| Formula | Space group | System | Method | Result | experimental value |
|---|---|---|---|---|---|
| ordered W₀.₅Mo₀.₅N | P3m1 | biaxially strained by -4.5% in the (0001) plane | DFT-PBE | unit cell dimension a 2.732 Å; unit-cell edge length c 11.82 Å; ρ_calc 13.37 g/cm^3; average nearest-neighbor distance ⟨dNN⟩ 2.137 Å; distance from nitrogen to the closest atom in its first coordination shell 2.111 Å; maximum distance from N to its first-shell neighbors 2.223 Å | - |
| PbSi₃C₂Ge₂ | P3m1 | under 6 GPa pressure | rev-vdW-DF2 | unit cell dimension a 3.134 Å; unit-cell edge length c 14.66 Å; ρ_calc 6.134 g/cm^3; average nearest-neighbor distance ⟨dNN⟩ 2.133 Å; mean first-shell distance ⟨R⟩ for the Pb site 2.410 Å | - |
| tetragonal perovskite PbTiO₃ | - | biaxially strained by -2% in the (001) plane | DFT-PBE | unit cell dimension a 3.765 Å; unit-cell edge length c 4.941 Å; ρ_calc 7.186 g/cm^3; average nearest-neighbor distance ⟨dNN⟩ 1.986 Å; distance from titanium to the closest atom in its first coordination shell 1.755 Å; maximum distance from Ti to its first-shell neighbors 1.755 Å | unstrained PbTiO3 (tetragonal perovskite, P4mm): a = 3.902, c = 4.143 Å, density = 7.97 g/cm³ |
| lead tin sulfide PbSn₄S₅ | I4/mmm | +2% [001] uniaxial strain | DFT-PBEsol | unit cell dimension a 4.074 Å; unit-cell edge length c 29.45 Å; ρ_calc 5.725 g/cm^3; average nearest-neighbor distance ⟨dNN⟩ 2.861 Å; distance from sulfur to the closest atom in its first coordination shell 2.850 Å; maximum distance from S to its first-shell neighbors 3.030 Å | unstrained PbSn4S5 (montesite): density = 5.66 g/cm³ (natural, massive; species status uncertain) |
| ZnGeN₂ | R3m | biaxially strained by -0.8% in the (0001) plane | DFT-PBEsol | unit cell dimension a 3.158 Å; unit-cell edge length c 15.82 Å; ρ_calc 6.052 g/cm^3; average nearest-neighbor distance ⟨dNN⟩ 1.867 Å; distance from nitrogen to the closest atom in its first coordination shell 1.777 Å; maximum distance from N to its first-shell neighbors 2.078 Å | - |
| ordered Hf₀.₂₅Zr₀.₇₅O₂ | P1 | biaxially strained by -1.5% in the (001) plane | DFT-PBE | unit cell dimension a 5.102 Å; lattice constant b 5.152 Å; unit-cell edge length c 5.434 Å; ρ_calc 6.830 g/cm^3; average nearest-neighbor distance ⟨dNN⟩ 2.069 Å; distance from zirconium to the closest atom in its first coordination shell 2.032 Å | - |
| chromium titanium niobium nitride CrTiNbN₃ | P3m1 | - | DFT-PBEsol | unit cell dimension a 3.005 Å; unit-cell edge length c 7.230 Å; ρ_calc 6.898 g/cm^3; average nearest-neighbor distance ⟨dNN⟩ 2.087 Å; distance from nitrogen to the closest atom in its first coordination shell 2.054 Å; maximum distance from N to its first-shell neighbors 2.187 Å | - |
| iron chloride FeCl₂ | - | 2D sheet | DFT-PBE | unit cell dimension a 3.530 Å; average nearest-neighbor distance ⟨dNN⟩ 2.472 Å; geometric thickness (center to center of the outermost atoms) 2.800 Å | - |
| Ga | Cmce | biaxially strained by -4.5% in the (001) plane | DFT-PBEsol | unit cell dimension a 4.296 Å; ρ_calc 6.265 g/cm^3; average nearest-neighbor distance ⟨dNN⟩ 2.439 Å; distance from gallium to the closest atom in its first coordination shell 2.439 Å; (001) out-of-plane strain 4.455 % | Ga (A11, Cmce): a = 4.52 Å (293 K, on the paper's own axes); unstrained Ga (orthorhombic, Cmce): density = 5.907 g/cm³ (293 K) |
| yttrium scandium indium nitride YSc₄In₃N₈ | Pm | biaxially strained by +2% in the (001) plane | DFT-PBEsol | unit cell dimension a 5.743 Å; lattice constant b 3.322 Å; unit-cell edge length c 10.61 Å; ρ_calc 6.032 g/cm^3; average nearest-neighbor distance ⟨dNN⟩ 2.276 Å; distance from indium to the closest atom in its first coordination shell 2.300 Å | - |
| Si2GeSn | P3m1 | -0.8% uniaxial strain along [11-20] | DFT-PBEsol | unit cell dimension a 4.060 Å; unit-cell edge length c 6.730 Å; ρ_calc 4.301 g/cm^3; average nearest-neighbor distance ⟨dNN⟩ 2.425 Å; distance from germanium to the closest atom in its first coordination shell 2.454 Å; maximum distance from Ge to its first-shell neighbors 2.644 Å | - |
| Nd₂S₂Te | P-3m1 | - | DFT-PBE | unit cell dimension a 4.628 Å; unit-cell edge length c 7.725 Å; ρ_calc 5.564 g/cm^3; average nearest-neighbor distance ⟨dNN⟩ 2.898 Å | a = 4.611, c = 7.695 Å (diffraction) |
| Ni₄TiGeO₈ | F-43m | biaxially strained by +0.75% in the (111) plane | DFT-PBEsol | unit cell dimension a 8.255 Å; ρ_calc 5.708 g/cm^3; average nearest-neighbor distance ⟨dNN⟩ 1.881 Å; distance from germanium to the closest atom in its first coordination shell 1.806 Å; maximum distance from Ge to its first-shell neighbors 1.809 Å; (111) out-of-plane strain -0.788 % | - |
| ZrReS₂Te₂ | P-6m2 | under 2 GPa pressure | r2SCAN+D3(BJ) | unit cell dimension a 3.364 Å; unit-cell edge length c 13.34 Å; ρ_calc 7.578 g/cm^3; average nearest-neighbor distance ⟨dNN⟩ 2.661 Å; distance from sulfur to the closest atom in its first coordination shell 2.403 Å; maximum distance from S to its first-shell neighbors 2.403 Å | - |
| Sc2InAl2N5 | R-3m | +1.5% biaxial strain in the (0001) plane | DFT-PBEsol | unit cell dimension a 3.123 Å; unit-cell edge length c 37.52 Å; ρ_calc 5.168 g/cm^3; average nearest-neighbor distance ⟨dNN⟩ 2.166 Å; distance from indium to the closest atom in its first coordination shell 2.303 Å; maximum distance from In to its first-shell neighbors 2.303 Å | - |
| Co₃Ge₂Se₂ | R-3m | -2.4% [0001] uniaxial strain | DFT-PBEsol | unit cell dimension a 5.179 Å; unit-cell edge length c 12.76 Å; ρ_calc 8.069 g/cm^3; average nearest-neighbor distance ⟨dNN⟩ 2.332 Å; distance from cobalt to the closest atom in its first coordination shell 2.227 Å; maximum distance from Co to its first-shell neighbors 2.227 Å | - |